## NbSi2C3 (100) [Imm2, no. 44], 9.4 Å thick layer
v2-sregTM results
DOS near E_F (about ±0.2 eV): 0.306 states/eV per atom

## V3CrSe8 [R-3m]
DFT (r2SCAN) results
computed energy band gap: 0.00 eV

## KAg3ZrSeS3 [R3m, no. 160]
DFT-PBEsol results
direction-averaged optical dielectric constant: 5.412
polarization-averaged long-wavelength refractive index: 2.326

## YNi3AlTl intermetallic [Imma, no. 74]
DFT (LDA) results
DOS near E_F (about ±0.4 eV): 0.818 states/eV per atom

## Li2O (lithium oxide) [P4_2/mnm, no. 136], (100) slab, 10.7 Å thick layer
HISS results
computed energy band gap: 3.89 eV
measured: bulk Li2O (Fm-3m): band gap 8.0 eV (single crystal)

## Sc3Ru2Ir intermetallic [P4/mmm, no. 123], neutral vacancy on the ruthenium sublattice, 24-atom simulation cell, with respect to the elemental phases
optB88-vdW results
remark: doubtful: it includes the strain energy of another functional's geometry
energy of formation: 1.16 eV

## zirconium molybdenum germanide ZrMoGe [Pnma, no. 62], (010) slab, 3.5 Å thick layer
hybrid DFT (HSE06) results
remark: doubtful: it includes the strain energy of another functional's geometry
surface energy per unit area: 2.19 J m-2

## FePt4Zn intermetallic [P4/mmm, no. 123], (110) slab, 3.9 Å thick layer
MACE-MPA-0 (machine-learned potential) results
surface energy per unit area: 1.85 J m-2

## strontium silver bismuth fluoride SrAg2BiF8 [P-1, no. 2], neutral vacancy on the silver sublattice, 36-atom simulation cell, with respect to the elemental phases
DFT (r2SCAN) results
energy of formation: 2.05 eV

## strontium iridium gallium oxide SrIrGaO6 [P312, no. 149], (11-20) slab, 10.3 Å thick layer
DFT-PBEsol results
surface energy per unit area: 0.75 J m-2

## Ca2Ta2O7 (calcium pyrotantalate) [Fd-3m, no. 227], oxygen-site silicon (next to 4 Ca), 1 of 28 replaced
hybrid DFT (HSE06) results
remark: doubtful: two programs disagree under PBEsol
maximum local spin moment: 0.858 μB

## cobalt aluminum silicide Co3AlSi5 [C2/c, no. 15], (100) slab, 11.4 Å thick layer
r2SCAN+rVV10 results
DOS near E_F (about ±0.2 eV): 0.452 states/eV per atom

## CuAl2-type Ta2Ni
DFT (LDA) results
DOS near E_F (about ±0.4 eV): 0.939 states/eV per atom

## CrPtPd6 intermetallic [P4/mmm, no. 123], neutral vacancy on the palladium sublattice (site 2 of 2), supercell size: 32 atoms
DFT (r2SCAN) results
mean outward relaxation of the nearest neighbours around the defect: -0.054 Å
maximum change in position of a host atom: 0.077 Å

## CaMg5AlIn intermetallic [C2/c, no. 15]
DFT (LDA) results
remark: doubtful
DOS near E_F (about ±0.4 eV): 0.348 states/eV per atom

## RbAcIn2Br6 [R3], Mg substituting for In (site 1 of 2), 1 in 6
TASK results
net μ_spin per cell: 1 μB
maximum local spin moment: 0.196 μB

## n = 3 Ruddlesden–Popper Sr4Ti3O10, oxygen-site bromine (site 1 of 4), 5% Br substitution
DFT-PBEsol results
remark: doubtful: the moment doesn't fit the electron count, so bands are partly filled on this k-mesh
computed largest eigenvalue gap in the neighborhood of the Fermi level: 1.998 eV
computed highest occupied to lowest unoccupied eigenvalue gap: 0.000 eV
measured: Sr4Ti3O10 (I4/mmm): band gap 3.39 eV (film, 49.3 nm, in the basal plane, ellipsometry and reflectivity)

## Zr4C2SiSn [P-6m2, no. 187], neutral silicon on the carbon site, supercell size: 32 atoms
DFT (LDA) results
DOS near E_F (about ±0.4 eV): 0.369 states/eV per atom

## Au8Sn [I4/mmm], (001) surface, 8.2 Å film
HSE12 results
computed energy band gap: 0.00 eV

## V2SiO5 [I4_1/amd, no. 141]
r2SCAN+D3(BJ) results
maximum local spin moment: 1.670 μB

## WNiRu3 intermetallic [Cm, no. 8]
DFT (r2SCAN) results
D_calc: 13.44 g/cm3
avg. NN distance r_NN: 2.597 Å
unit-cell parameter a: 8.412 Å
b: 3.770 Å
unit-cell parameter c: 5.965 Å
β angle of the conventional unit cell: 134.5 °

## Ga5AlAs4Sb2 [P3m1, no. 156]
HISS results
computed largest eigenvalue gap in the neighborhood of the Fermi level: 0.676 eV
computed highest occupied to lowest unoccupied eigenvalue gap: 0.676 eV

## MnAl2 [Fddd], (010) surface, 5.9 Å film
DFT (LDA) results
magnetic moment: 0.71 Bohr magnetons per atom

## Sc4CSb2 [I4/mmm], Sn substituting for Sb, 1 in 10
PET-OMAD-S (machine-learned potential) results
substitution energy: 0.36 eV